Computed values

SiO2 (P1), -2.4% biaxial strain in the (001) plane
functional: Vashishta (force field)
mean atomic volume: 16.3 Å³ per atom
measured: unstrained SiO2 (P1): volume 14.74 Å³/atom (diffraction)

ThAl4C4 (I4/m)
functional: PBEsol
formation enthalpy: -0.23 eV atom⁻¹

WMoO6 (Cmcm), Cmcm order with 67% unlike pairs
functional: PET-OMAD-S (machine-learned potential)
ΔE vs. Pmm2 order: 1.693 meV/atom

Li6BiAs (P4/mmm)
functional: PBE
B0: 33 GPa

PdF2-type magnesium fluoride
functional: PBE
mean atomic volume: 10.4 Å³ per atom
measured: MgF2 (P42/mnm): volume 10.88 Å³/atom (diffraction)

wurtzite gallium(III) nitride (P6_3mc), +0.75% biaxial strain parallel to (0001)
functional: Tersoff (force field)
frequency of the lowest Γ-point optical mode (negative values denote imaginary frequencies): 152.8 cm⁻¹

CaBe2Ge2-type SrPt2As2
functional: PBE
remark: doubtful
density of states within about 0.2 eV of the Fermi energy: 0.624 states/eV per atom

aluminum monoxycarbide (P-6m2)
functional: LDA
calculated band gap: 1.71 eV

yttrium niobate (Cmmm), pressurized to 5 GPa
functional: PBE0@PBE
calculated minimum direct energy gap: 5.186 eV
measured: YNbO4 (C2/c) at ambient pressure: optical gap 4.3 eV (luminescence excitation spectrum)

CaF2 (P4/mmm)
functional: PET-MAD-S 1.6+D3(BJ) (machine-learned potential)
mean atomic volume: 13.4 Å³ per atom
measured: CaF2 (Fm-3m): volume 13.59 Å³/atom (298 K, diffraction)

AgCr3F10 (P6_3mc)
functional: PBE+U
formation enthalpy: -2.55 eV atom⁻¹

Ti8CN3 (P2/m)
functional: PBE
density of states within about 0.4 eV of the Fermi energy: 0.546 states/eV per atom

Sn5S4Se (C2/m)
functional: SevenNet-l3i5 (machine-learned potential)
frequency of the lowest Γ-point optical mode (negative values denote imaginary frequencies): -69.33 cm⁻¹

Ge4SSeTe2 (Pm)
functional: PBEsol
formation enthalpy: -0.15 eV atom⁻¹

Y2ScAlO6 (P-6m2), +1% biaxial strain parallel to (0001)
functional: MACE-MPA-0 (machine-learned potential)
frequency of the lowest Γ-point optical mode (negative values denote imaginary frequencies): 101.6 cm⁻¹

ReO3-type aluminum trifluoride, -1% biaxial strain parallel to (001)
functional: r2SCAN+D3(BJ)
calculated band gap: 8.69 eV
measured: unstrained AlF3 (R-3c): band gap 11.0 eV (approximate value)